First-principles data

| crystal | space group | theory | calculated band gap [eV] | experiment |
|---|---|---|---|---|
| wurtzite-derived Zn2PN3 | - | hybrid DFT (HSE06) | 4.17 | optical gap = 3.7 eV (at an unstated temperature, by diffuse reflectance spectroscopy, on a powder) |
| BaCuAs | P63/mmc | hybrid DFT (HSE06) | 0.39 | - |
| Pb3MgNb2O9 (lead magnesium niobate) | P-3m1 | hybrid DFT (HSE06) | 3.69 | Pb3MgNb2O9 (alloy, Pm-3m): band gap = 3.41 eV (spectroscopic ellipsometry) |
| ZnGa2TiN4 | P3m1 | DD-r2SCANH with spin-orbit coupling | 2.16 | - |